crystal & symmetry & system & method & remark & result & measured \\
\hline
rutile niobium(IV) oxide & - & at 6 GPa & SevenNet-l3i5 (machine-learned potential) & - & atomic volume 12 Å3/atom & NbO2 (I41/a) at ambient pressure: volume 11.72 Å³/atom (diffraction) \\
Ba$_{2}$FeNbO$_{6}$ (barium ferroniobate) & Amm2 & (001) in-plane biaxial strain of +1.6% & PBE & - & lattice constant a 8.556 Å; cell parameter along the b axis 5.797 Å; unit-cell parameter c 5.657 Å; density 6.147 g cm⁻³; ⟨d$_{NN}$⟩ 2.148 Å; minimum first-shell distance around Nb 1.949 Å & - \\
Nb2CAl MAX phase & P63/mmc & - & r2SCAN & - & E$_{f}$ -0.6 eV atom⁻¹ & - \\
rhombohedral dibismuth triselenide & R$\bar{3}$m & - & PBE & doubtful: the gap is so narrow that the bands may be crossed or inverted & computed band gap 0.1 eV & band gap 0.27 eV (tetradymite, 298 K) \\
CaGe$_{2}$ (calcium digermanide) & I4/mmm & - & PBEsol & - & density of states N(E) averaged over approximately E$_{F}$ ± 0.2 eV 0.420 states/eV per atom; average band velocity magnitude at E$_{F}$ 8.984 10⁵ m/s; relative energy E$_{rel}$ (reference: P63mc structure) 158.2 meV/atom & - \\
Sn4SSe3 & Pm & - & rev-vdW-DF2 & - & atomic volume 27 Å3/atom & - \\
GeS & R3m & - & LDA & - & bulk modulus 59 GPa & GeS (alpha-SnS type, Pnma): bulk modulus 40.7 GPa \\
Ti2C & Fd-3m & +3% biaxial strain in the (001) plane, other dimensions held & PBE & - & density of states N(E) averaged over approximately E$_{F}$ ± 0.4 eV 0.570 states/eV per atom; total energy per atom referenced to zero strain 21.45 meV/atom; direction-averaged in-plane stress σ$_{ip}$ (positive for tension) 8.114 GPa & - \\
TiTaAl6 & Cmmm & -1.5% biaxial strain in the (010) plane & PET-OMAD-S (machine-learned potential) & - & atomic volume 15 Å3/atom & - \\
MgSnSb2 & Ima2 & - & PBE+D3 & - & atomic volume 28 Å3/atom & - \\
Al$_{3}$P$_{2}$As & P3m1 & (10$\bar{1}$0) in-plane biaxial strain of +2.25% & HSE06@PBE & - & computed band gap 1.8 eV & - \\
K$_{2}$ClBr & C2/m & sheared by +4.5% between the [100] and [010] axes & PBEsol & without LO-TO splitting & highest Γ-point phonon frequency 155 1/cm & - \\
palladium nickel germanide (PdNi$_{3}$Ge$_{4}$) & Pm & [100] axis strained by -3%, remaining dimensions unchanged & SevenNet-0 (machine-learned potential) & - & total energy per atom referenced to zero strain 7.675 meV/atom; axial stress under uniaxial loading (tensile positive) -5.820 GPa & - \\
NbZn intermetallic & P4/mmm & - & PET-MAD-S 1.6 (machine-learned potential) & without LO-TO splitting & highest Γ-point phonon frequency 243 1/cm & - \\
GeSiO$_{4}$ & Cmmm & uniaxially strained by -1.2% along [100] & HSE03 & - & computed band gap 4.5 eV & - \\
magnesium zirconium tantalum oxide (MgZrTa$_{2}$O$_{8}$) & P2 & - & PBEsol & - & computed direct band gap 3.871 eV & - \\